Simulation summary

TaW$_5$ (#65), ε = -3.6% along [001], all other strain components zero | r2SCAN+D3(BJ) | density of states within about 0.2 eV of the Fermi level 0.332 states/eV per atom | energy relative to the unstrained cell 34.73 meV/atom | uniaxial stress, positive in tension -20.20 GPa
Cd$_5$La (#191) | vdW-DF3-opt1 | density of states within about 0.2 eV of the Fermi level 0.449 states/eV per atom
γ'-CMo, at p = 4 GPa | WC | density of states within about 0.2 eV of the Fermi level 0.351 states/eV per atom
fluorite-type Al$_2$Cu (#225) | r2SCAN | density of states within about 0.2 eV of the Fermi level 0.269 states/eV per atom | mean Fermi velocity 11.81 10⁵ m/s | shear modulus (Hill average) 63.91 GPa | Young's modulus (Hill average) 159.8 GPa | energy relative to the I4/mcm structure -46.14 meV/atom | Poisson's ratio (Hill average) 0.250 [lab value: Al2Cu (I4/mcm): shear modulus = 41.4 GPa (4.2 K, ultrasonic pulse-echo), Poisson's ratio = 0.34; Al2Cu (body-centred tetragonal, I4/mcm): Young's modulus = 105 GPa]
AuSbSn (#156), at p = 1.5 GPa | MS-PBEl | density of states within about 0.2 eV of the Fermi level 0.417 states/eV per atom | mean Fermi velocity 11.63 10⁵ m/s
CuRhScSi$_2$ (#119) | BEEF-vdW | density of states within about 0.2 eV of the Fermi level 0.639 states/eV per atom
Mo$_3$N$_4$V (#187), sheared by +3.6% between the [0001] and [1$\bar{1}$00] axes | r2SCAN | density of states within about 0.2 eV of the Fermi level 0.348 states/eV per atom | energy relative to the unstrained cell 9.443 meV/atom | shear stress 8.778 GPa
N$_4$Nb$_3$Zr$_3$ (#155), in the Zr$_3$Mo$_3$N$_4$ lattice | PBEsol | density of states within about 0.2 eV of the Fermi level 0.502 states/eV per atom
AgLuO (#129) | r2SCAN | density of states within about 0.2 eV of the Fermi level 0.164 states/eV per atom
Al$_3$FeMn$_2$ (#123), sheared by +4.5% between the [001] and [110] axes | PBEsol+SOC | density of states within about 0.2 eV of the Fermi level 0.753 states/eV per atom | largest spin moment on one atom 2.029 μB | largest orbital moment on one atom, in size 0.030 μB
EuGe$_2$Ir (#166) | HSE06 | density of states within about 0.2 eV of the Fermi level 0.463 states/eV per atom | spin polarisation near the Fermi level 14.14 % | largest spin moment on one atom 6.886 μB | Poisson's ratio (Hill average) 0.323 | longitudinal speed of sound in a polycrystal 3.664 km/s | transverse speed of sound in a polycrystal 1.872 km/s
CuO$_2$SSi (#26), at p = 1 GPa | r2SCAN+rVV10 | density of states within about 0.2 eV of the Fermi level 0.297 states/eV per atom | spin polarisation near the Fermi level -72.86 %
Ti2GaAl3 (Cmmm) | LDA | density of states within about 0.2 eV of the Fermi level 0.424 states/eV per atom
CuLaPdY (#216), in the YScPdCu lattice | HSE06 | density of states within about 0.2 eV of the Fermi level 0.596 states/eV per atom | mean Fermi velocity 4.843 10⁵ m/s
AlFe (#74) | AM05 | density of states within about 0.2 eV of the Fermi level 0.830 states/eV per atom | mean Fermi velocity 2.842 10⁵ m/s | spin polarisation near the Fermi level -36.99 % | largest spin moment on one atom 1.761 μB [lab value: AlFe (Pm-3m): ordered moment = 0 μB (for Fe)]
TiPdAl (P-62m) | optB86b-vdW | density of states within about 0.2 eV of the Fermi level 0.763 states/eV per atom
Ga$_5$PtZr$_3$ (#189) | HSE06 | density of states within about 0.2 eV of the Fermi level 0.451 states/eV per atom
TaMo6 (R-3m) | HSE06 | density of states within about 0.2 eV of the Fermi level 0.344 states/eV per atom
Co$_2$Ga$_3$Mn (#123), -3.6% biaxial strain parallel to (110), zero out-of-plane strain | HSE06 | density of states within about 0.2 eV of the Fermi level 0.242 states/eV per atom | spin polarisation near the Fermi level -26.27 % | largest spin moment on one atom 3.477 μB | energy relative to the unstrained cell 95.69 meV/atom | mean in-plane stress, positive in tension -11.99 GPa
InPd$_3$ (#221), uniaxial strain ∥ [001]: +2% | mBEEF | density of states within about 0.2 eV of the Fermi level 0.774 states/eV per atom | mean Fermi velocity 3.724 10⁵ m/s | energy relative to the unstrained cell -0.362 meV/atom | uniaxial stress, positive in tension 0.788 GPa
HLiPt (#123) | LDA (VWN) | density of states within about 0.2 eV of the Fermi level 0.145 states/eV per atom
NaCl-type GaTe, uniaxial strain ∥ [111]: -3% | HSE06 | density of states within about 0.2 eV of the Fermi level 0.391 states/eV per atom | mean Fermi velocity 11.32 10⁵ m/s | energy relative to the unstrained cell -1.295 meV/atom | uniaxial stress, positive in tension 0.073 GPa
C$_2$Ge$_3$Sn (#156), +0.8% isotropic strain within the (0001) plane | r2SCAN+D3(BJ) | density of states within about 0.2 eV of the Fermi level 0.112 states/eV per atom
Mg$_2$ScSn (#123) | BEEF-vdW | density of states within about 0.2 eV of the Fermi level 0.389 states/eV per atom | mean Fermi velocity 6.239 10⁵ m/s | shear modulus (Hill average) 41.23 GPa | Young's modulus (Hill average) 99.13 GPa | elastic constant C11 101.1 GPa | elastic constant C12 45.57 GPa
CuGe$_2$LaNi (#119) | optB88-vdW | density of states within about 0.2 eV of the Fermi level 0.463 states/eV per atom
Hf3WC4 (Pm-3m) | HSEsol | density of states within about 0.2 eV of the Fermi level 0.216 states/eV per atom
CuHfInNi (#216) | r2SCAN+rVV10 | density of states within about 0.2 eV of the Fermi level 0.387 states/eV per atom | mean Fermi velocity 4.630 10⁵ m/s
Sc2GeS (P63/mmc) | WC | density of states within about 0.2 eV of the Fermi level 0.344 states/eV per atom
AgCa (#63) | HSE06 | density of states within about 0.2 eV of the Fermi level 0.429 states/eV per atom | mean Fermi velocity 7.439 10⁵ m/s
GeNi$_2$ (#59) | r2SCAN | density of states within about 0.2 eV of the Fermi level 0.380 states/eV per atom | Drude plasma energy (mean over directions) 4.158 eV | resistivity times mean free path, ρλ (mean over directions) 14.15 10⁻¹⁶ Ω m²
Al$_4$FeNi$_3$ (#123), -2.4% isotropic strain within the (100) plane | r2SCAN | density of states within about 0.2 eV of the Fermi level 0.556 states/eV per atom | energy relative to the unstrained cell 8.789 meV/atom | mean in-plane stress, positive in tension -4.810 GPa
CaCu2Ag2 (I4/mmm) | MS-B86bl | density of states within about 0.2 eV of the Fermi level 0.365 states/eV per atom